| formula | space group | theory | shear modulus [GPa] | Young's modulus [GPa] | Poisson ratio | density [g/cm³] | hydrostatic bulk modulus [GPa] | universal anisotropy index | measured |
|---|---|---|---|---|---|---|---|---|---|
| CuBaB2O5 | C2 | DFT (r2SCAN) | 26.2 | 68.8 | 0.32 | 4.24 | 55.7 | 2.3 | - |
| Ag5HfMg4 | P4/mmm | DFT (r2SCAN) | 31.3 | 82.9 | 0.32 | 7.40 | 78.6 | 3.2 | - |
| MnGe (manganese monogermanide) | P213 | DFT (r2SCAN) | 57.4 | 138 | 0.20 | 7.40 | 78.0 | 0.02 | bulk modulus 106 GPa (cubic B20, powder, neutron diffraction under pressure) |
| Sn2PtNi | P-3m1 | DFT (r2SCAN) | 52.9 | 140 | 0.33 | 11 | 133 | 1.1 | - |
| Ga4Zn3RhLa2 | P-4m2 | DFT (r2SCAN) | 37.2 | 97.9 | 0.31 | 7.35 | 87.7 | 0.27 | - |
| Zr2Cr4Al3C3 | C2/c | DFT (r2SCAN) | 130 | 303 | 0.16 | 5.51 | 150 | 0.01 | - |
| Li3NaSi6 | Pnma | DFT (r2SCAN) | 43.7 | 103 | 0.18 | 2.02 | 52.8 | 0.12 | - |
| RhHo2Si3 | P63/mmc | DFT (r2SCAN) | 78.4 | 192 | 0.22 | 7.67 | 110 | 0.30 | - |
| ZnTi3 | Pm-3n | DFT (r2SCAN) | 67.8 | 170 | 0.25 | 5.43 | 115 | 0.09 | - |
| C9H10NO12Tb | P-1 | r2SCAN+rVV10 | 12.8 | 33.4 | 0.31 | 2.49 | 24.5 | 3.8 | - |
| TiSmO3Cl | C2/m | DFT (r2SCAN) | 41.0 | 108 | 0.31 | 5.02 | 92.9 | 0.40 | - |
| CaSc2GaO | P4/mmm | DFT (r2SCAN) | 66.8 | 161 | 0.20 | 4.02 | 90.2 | 0.09 | - |
| NdAuSn | P63/mmc | DFT (r2SCAN) | 34.7 | 90.8 | 0.31 | 9.97 | 73.1 | 0.35 | - |
| C11H9NO2 | P-1 | r2SCAN+rVV10 | 4.6 | 12.3 | 0.35 | 1.48 | 12.5 | 10 | - |
| V6PbO11 | Cc | r2SCAN+U | 76.8 | 200 | 0.30 | 5.92 | 162 | 0.21 | - |
| Al(SO4)F | C2/c | DFT (r2SCAN) | 52.3 | 132 | 0.26 | 3.08 | 90.2 | 1.3 | - |